Calculated properties

BaSrSe2O6 [No. 148] by HSE06 hybrid DFT → theoretical Eg^dir 5.980 eV, hole effective mass (harmonic mean over directions) 2.140 m_0, modulus of rigidity (Hill average) 19.16 GPa, Young's modulus (Voigt–Reuss–Hill average) 50.50 GPa, stiffness matrix element C11 96.21 GPa, stiffness matrix element C12 42.32 GPa
Hg3S2Te [No. 119] by Stillinger-Weber (force field) → compression modulus 56 GPa
Zr6PtIn [No. 200] by PET-MAD-S 1.6 (machine-learned potential) → modulus of rigidity (Hill average) 40.06 GPa, Young's modulus (Voigt–Reuss–Hill average) 105.9 GPa, stiffness matrix element C11 178.7 GPa, stiffness matrix element C12 59.40 GPa, stiffness matrix element C44 30.55 GPa, VRH Poisson's ratio 0.322
Sr6SnS8 [Fm-3m] by PBEsol+D3 (remark: doubtful: it includes the strain energy of another functional's geometry) → heat of formation -2.02 eV per atom
RbInAsH [No. 156] by DFT (PBEsol) (remark: without LO-TO splitting) → ω_max(Γ) 1405 cm⁻¹
ordered Mg0.5Zn0.5O [No. 115], external pressure of 3 GPa by GW (G0W0@r²SCAN) → theoretical band-gap energy 4.23 eV; vs measured: Mg0.5Zn0.5O (alloy, P63mc): band gap 4.5 eV (film)
YLi5F8 [I-4m2] by SevenNet-l3i5 (machine-learned potential) → heat of formation -3.27 eV per atom
SiC [No. 136] by r2SCAN meta-GGA → lowest zone-centre optic mode frequency (negative when imaginary) 154.9 cm⁻¹
Ba2Ag5LaSe5S [Cm] by DFT (PBEsol) → compression modulus 53 GPa
Ba2PbSrO4 [P4/mmm] by TM (remark: doubtful: the cell and its end members may not have kept one structure) → Ba3SrO4–Pb3SrO4 mixing energy (Pm-3m endmembers as reference) -15.23 meV atom⁻¹
SnSTe [No. 12], +1.6% biaxial (100) strain at constant perpendicular cell length by HSE06 hybrid DFT → N(E) within ~0.2 eV of EF 0.097 states/eV per atom
Ti3MoSi2 [No. 42], +1% [010] uniaxial strain by r²SCAN+SOC → theoretical band-gap energy 0.00 eV
WMoIrCu [No. 47] by r²SCAN+rVV10 → heat of formation 0.08 eV per atom
K2SrZn2S4 [No. 12] by SCAN0 → theoretical Eg^dir 4.194 eV
SnSiO4 [Cmmm], +1% biaxial strain in the (010) plane by MACE-MPA-0 (machine-learned potential) → V/N 10.4 Å³/atom
Ba2TlIO6 [R-3] by DFT (PBEsol) (remark: without LO-TO splitting) → ω_max(Γ) 617 cm⁻¹
TiRuNiAl [No. 216] by PET-OMat-S (machine-learned potential) → heat of formation -0.68 eV per atom
K2NiBr5 [No. 107] by r2SCAN meta-GGA → compression modulus 15 GPa
BaSrCdCl6 [No. 44] by r2SCAN meta-GGA → theoretical density 3.605 g/cc, mean nearest-neighbour distance 2.864 Å, cell length a 5.101 Å, unit-cell parameter b 6.993 Å, lattice constant c 14.21 Å, average distance from the Cl site to the atoms in its nearest-neighbour shell 3.243 Å
YBiO2I2 [P4mm], +1% biaxial strain in the (001) plane by r²SCAN+D3(BJ) → V/N 24.4 Å³/atom
VTiCN [No. 160], external pressure of 7.5 GPa by vdW-DF2 → V/N 9.6 Å³/atom
CsH2As [No. 5] by DFT-LDA → aggregate shear-wave velocity VS 1.688 km s⁻¹, Debye temperature ΘD from the average sound velocity 204.0 K
Ag2InGaO4 [No. 166], (1+1) SL by DFT (PBEsol) → V/N 13.2 Å³/atom
CuPS3 [P42/mnm], +3.6% uniaxial strain along [001], other dimensions held by r2SCAN meta-GGA → mean nearest-neighbour distance 2.108 Å, shortest S–X distance (X in the first shell) 2.031 Å, d_max from S to its first coordination shell 2.312 Å